* In2PI (P-6m2), 1 GPa: DFT (LDA) computed energy gap 0.23 eV
* CrNb2Se4 (C2/m), +1% uniaxial deformation along [100]: DFT-PBEsol (remark: doubtful) distance from niobium to the furthest atom in its first coordination sphere 2.894 angstrom, average Poisson strain -0.258 %
* rock-salt titanium(IV) carbide (Fm-3m): DFT-PBEsol (remark: without LO-TO splitting) highest Γ-point phonon frequency 539 cm⁻¹
* Mo2NbTaS8 (Imm2), +2% (010) biaxial strain, out-of-plane dimension fixed: GFN1-xTB (tight binding) average DOS within approximately ±0.4 eV of the Fermi level 0.432 states/eV per atom, total energy per atom referenced to zero strain 7.809 meV atom⁻¹, half-trace of the in-plane stress tensor (compression negative) 3.429 GPa
* ZrWN2 (P-6m2), at 4 GPa: DFT-PBEsol average DOS within approximately ±0.2 eV of the Fermi level 0.278 states/eV per atom, mean Fermi velocity ⟨vF⟩ 2.802 10⁵ m/s
* ScBN2 (R32), 12 GPa: rev-vdW-DF2 cell parameter a 4.927 angstrom, cell parameter along the c axis 17.38 angstrom, theoretical density 3.426 g cm⁻³, mean nearest-neighbour (NN) spacing 1.594 angstrom, average nearest-neighbor distance at the 3-coordinate Sc site 2.003 angstrom
* TlCsAs2F12 (P-1): DFT-PBEsol cell volume per atom 16.3 Å^3/atom
* rock-salt lithium chloride, +2.4% (110) biaxial strain: DFT-PBEsol lowest zone-centre optic mode frequency (negative when imaginary) 155.0 cm⁻¹, average high-frequency dielectric constant 3.034, directionally averaged long-wavelength refractive index 1.742; vs measured: unstrained LiCl (Fm-3m): electronic permittivity 2.7 (table mostly at 300 K), refractive index 1.662 (at 589.3 nm, immersion method)